Task: estimate the LDA (VWN) result for the (111) facet of fluorite-type cobalt disilicide (15.5 Å thick film) (remark: doubtful: it includes the strain energy of another functional's geometry).
Answer: surface energy γ 1.77 J m-2

Task: estimate the PBEsol result for the (100) facet of tetragonal Al3CuPr (I4mm, No. 107) (4.2 Å thick film).
Answer: surface energy γ 1.44 J m-2

Task: estimate the PBE+D3(BJ) result for an atomically thin sheet of hexagonal InTe (indium monotelluride) (P-6m2, No. 187) (layer count 2).
Answer: directional harmonic mean hole mass ⟨1/mh*⟩⁻¹ 1.343 m_0

Task: estimate the PBE result for Pb4GeSeTe4 (R3m) (remark: doubtful: it includes the strain energy of another functional's geometry).
Answer: ΔEf -0.34 eV atom⁻¹

Task: estimate the PBEsol result for a neutral Y-on-Rh antisite defect (Y_Rh) in cubic Rh2Y (Fd-3m, No. 227) (24-atom supercell).
Answer: DOS within ~0.4 eV of EF 0.755 states/eV per atom

Task: estimate the r2SCAN result for a neutral As-on-Pd antisite defect (As_Pd) in CeMg2Si2-type Pd2BaAs2 (30-atom supercell).
Answer: DOS within ~0.4 eV of EF 0.350 states/eV per atom

Q: What does HSE06@PBE give for the (010) surface of BaNCSCl (P21/m) (11.4 Å film)?
A: The theoretical Eg^dir is 5.228 eV.

Task: estimate the r²SCAN+rVV10 result for a Sb-for-Te substitution (Sb_Te) (site 1 of 2) in trigonal W2SSeTe2 (P3m1, No. 156) (substitution level 1/8).
Answer: theoretical widest band gap in the vicinity of the Fermi level 0.598 eV and theoretical HOMO-LUMO energy gap ΔEHL 0.000 eV

Task: estimate the PET-OMAD-S (machine-learned potential) result for hexagonal Hg3Ca3AsP2 (P-6, No. 174) (remark: doubtful: the cell and its end members may not have kept one structure).
Answer: excess enthalpy over a mechanical mixture of P-62m CaHgAs and P-62m CaHgP 1.237 meV per atom

Task: estimate the r2SCAN result for the (11-20) facet of hexagonal MoZr3N4 (P-6m2, No. 187) (6.2 Å thick film).
Answer: DOS within ~0.2 eV of EF 0.512 states/eV per atom

Task: estimate the PBEsol result for an atomically thin sheet of Cd2AsPSe6 (remark: doubtful).
Answer: electron affinity 4.61 eV

Q: What does r2SCAN give for In4P3Sb (P-43m)?
A: The directional harmonic mean hole mass ⟨1/mh*⟩⁻¹ is 0.091 m_0, the G_VRH is 30.47 GPa, the E_VRH is 78.30 GPa, the elastic stiffness coefficient c11 is 87.84 GPa, the elastic stiffness coefficient c12 is 47.08 GPa and the elastic stiffness coefficient c44 is 39.90 GPa.

Task: estimate the PBE+D3 result for an atomically thin sheet of Ga6Te3Se2S (remark: doubtful).
Answer: ionization energy 5.48 eV

Task: estimate the PBE result for the (010) facet of monoclinic B2NAs (C2/m, No. 12) (3.9 Å thick film).
Answer: surface energy γ 1.13 J m-2

Q: What does PBE0@PBE give for the (110) facet of orthorhombic LiSi2N3 (Cmc2_1, No. 36) (9.2 Å thick film)?
A: The theoretical E_gap is 5.67 eV.
In the lab, bulk LiSi2N3 (Cmc21) shows a band gap of 6.4 eV (powder).

Task: estimate the PBEsol result for a Sc-for-Hf substitution (Sc_Hf) in tetragonal AgHf2 (I4/mmm, No. 139) (doped with 5.56% scandium).
Answer: DOS within ~0.4 eV of EF 0.491 states/eV per atom